DFT results

Within hybrid DFT (HSE06), Ca2SnGe3Te6 in Pm is found to have a calculated smallest direct gap of 1.26 eV.
Within hybrid DFT (HSE06), Na₂BeH₄ in P2₁/m is found to have a calculated smallest direct gap of 6.00 eV.
cubic Li₃Bi was studied in hybrid DFT (HSE06), where its calculated smallest direct gap equals 1.66 eV, its density equals 5.16 g/cm^3 and its energy relative to competing phases equals -74 meV per atom. In experiments on it, the density is 5.06 g/cm³ (Fm-3m).
Within hybrid DFT (HSE06), AgAuBr4 in I4/mcm is found to have a calculated smallest direct gap of 1.49 eV.
Within hybrid DFT (HSE06), InSb2S4I in C2/m is found to have a calculated smallest direct gap of 1.54 eV.
mixed-valence perovskite CsAuBr₃ was studied in hybrid DFT (HSE06), where its calculated smallest direct gap equals 0.79 eV. Measurements on CsAuBr3 (I4/mmm) find an optical gap of 1.6 eV (distorted perovskite, optical reflectivity).
Within hybrid DFT (HSE06), MgBeF₄ in I-4 is found to have a calculated smallest direct gap of 9.07 eV.
Li₃NbS₄ in P-43m was studied in hybrid DFT (HSE06), where its calculated smallest direct gap equals 4.06 eV.
Within DFT (r2SCAN), Al₂CrO₆ in R3m is found to have a calculated smallest direct gap of 2.83 eV.
Within hybrid DFT (HSE06), Hg2SnF6 in I4/mmm is found to have a calculated smallest direct gap of 2.81 eV.
Tl₂ThSnTe₄ in P2/c was studied in hybrid DFT (HSE06), where its calculated smallest direct gap equals 1.68 eV.
GaTeCl in Pmn21 was studied in hybrid DFT (HSE06), where its calculated smallest direct gap equals 3.37 eV.
Rb₂Te in P6₃/mmc was studied in hybrid DFT (HSE06), where its calculated smallest direct gap equals 2.18 eV.
Sr₃O(O₂)₂ in I4/mmm was studied in DFT (r2SCAN), where its calculated smallest direct gap equals 2.66 eV.
Within hybrid DFT (HSE06), zinc-blende BeO is found to have a calculated smallest direct gap of 9.59 eV, a density of 3.06 g/cm^3 and an energy relative to competing phases of 8 meV per atom. As measured, BeO (P63mc) has a band gap of 10.6 eV and a density of 3.01 g/cm³ (theoretical density).
MgGeO₃ in Pmma was studied in DFT (r2SCAN), where its calculated smallest direct gap equals 3.37 eV. When MgGeO3 (Pbca) is measured, the optical gap is 5.68 eV (polycrystal, 295 K, diffuse reflectance).
LiTlI₂ in I4/mcm was studied in hybrid DFT (HSE06), where its calculated smallest direct gap equals 2.05 eV.
Within hybrid DFT (HSE06), Na₂CaSbH in P4/mmm is found to have a calculated smallest direct gap of 2.13 eV, a density of 3.19 g/cm^3 and an energy relative to competing phases of 18 meV per atom.
Within DFT (r2SCAN), PbBi12O20 in I23 is found to have a calculated smallest direct gap of 2.24 eV.
MnSiP in Aea2 was studied in hybrid DFT (HSE06), where its calculated smallest direct gap equals 1.08 eV.
SrMgGe₂O₆ in C2/c was studied in DFT (r2SCAN), where its calculated smallest direct gap equals 4.12 eV.
Within hybrid DFT (HSE06), LaBiTa₂O₈ in C2 is found to have a calculated smallest direct gap of 4.87 eV.
Sr₂ZnP₂ in Pmmn was studied in hybrid DFT (HSE06), where its calculated smallest direct gap equals 1.09 eV.
LuCl3 in C2/m was studied in hybrid DFT (HSE06), where its calculated smallest direct gap equals 6.26 eV.